Simulation summary

rhombohedral potassium erbium oxide (KErO2) [R-3m, No. 166], under uniaxial strain of +1.6% in the [0001] direction by hybrid DFT (HSE06) => magnetic moment per atom 0.75 μ_B/atom
tetragonal Hf3SiO8 [I-42m, No. 121] by RPA@r2SCAN => formation energy per atom -3.56 eV/atom
tetragonal AgCuAlInTe4 [I-4, No. 82] by HSE03 => volume 30.7 Å³/atom
tetragonal magnesium silver zirconium selenide (MgAg2ZrSe4) [I-4, No. 82] by DFT (r2SCAN) => volume 27.4 Å³/atom
Fe2Ni7 [P-31m] by EAM (force field) => VRH shear modulus G 71.20 GPa, isotropic Young's modulus in the Voigt–Reuss–Hill (VRH) scheme 186.5 GPa, VRH Poisson's ratio 0.309, vL (polycrystal) 5.434 km/s, transverse elastic wave velocity in the polycrystal 2.855 km/s, elastic Debye temperature θD 426.9 K
Mg3ZnPb2S4Se2 [P1], +1.5% biaxial strain in the (001) plane by hybrid DFT (HSE06) => maximum distance from Mg to its first-shell neighbors 2.618 Å, strain perpendicular to the (001) plane -1.790 %
triclinic C4H24F12N12Zr2 [P-1, No. 2] by DFT (r2SCAN) (remark: doubtful: the cell may not be fully relaxed) => calculated bandgap energy 5.52 eV
Mg4PdAu2 [R-3m] by PET-OMat-S (machine-learned potential) => C44 30.61 GPa, VRH Poisson's ratio 0.309, vL (polycrystal) 3.806 km/s, transverse elastic wave velocity in the polycrystal 2.001 km/s, elastic Debye temperature θD 249.2 K
tetragonal osmium oxide (OsO4) [I-42m, No. 121] by r2SCAN+D3(BJ) => C33 25.90 GPa, C44 13.41 GPa, VRH Poisson's ratio 0.206
cubic CaLaAuGa intermetallic [P-43m, No. 215] by PET-OMat-S (machine-learned potential) => ω_max(Γ) of the simulation cell 178.7 1/cm, energy difference ΔE with respect to the F-43m ordered configuration 33.96 meV atom⁻¹
hexagonal lead oxide (PbO) [P63mc, No. 186] by rev-vdW-DF2 => volume 21.5 Å³/atom [measured: PbO (P4/nmm): volume 19.84 Å³/atom (diffraction)]
rhombohedral zinc hafnium oxide (ZnHfO3) [R3c, No. 161] by hybrid DFT (HSE06) => electron effective mass 0.40 m₀
t-LaVO4, under uniaxial strain of +2% in the [100] direction by DFT-PBEsol (remark: doubtful) => mh* (harmonic average over directions) 1.481 m₀
triclinic Bi2SO5 [P1, No. 1], 7.5 GPa by mBJ => electron effective mass 0.75 m₀
orthorhombic lutetium aluminum oxide (Lu3AlO6) [Cmc21, No. 36], biaxially strained by +1.2% in the (100) plane by DFT (r2SCAN) (remark: doubtful) => mh* (harmonic average over directions) 1.963 m₀
orthorhombic Ti5TaRu6 intermetallic [Cmmm, No. 65], biaxially strained by -1% in the (100) plane by DFT (r2SCAN) => maximum distance from Ru to its first-shell neighbors 2.686 Å, strain perpendicular to the (100) plane 0.846 %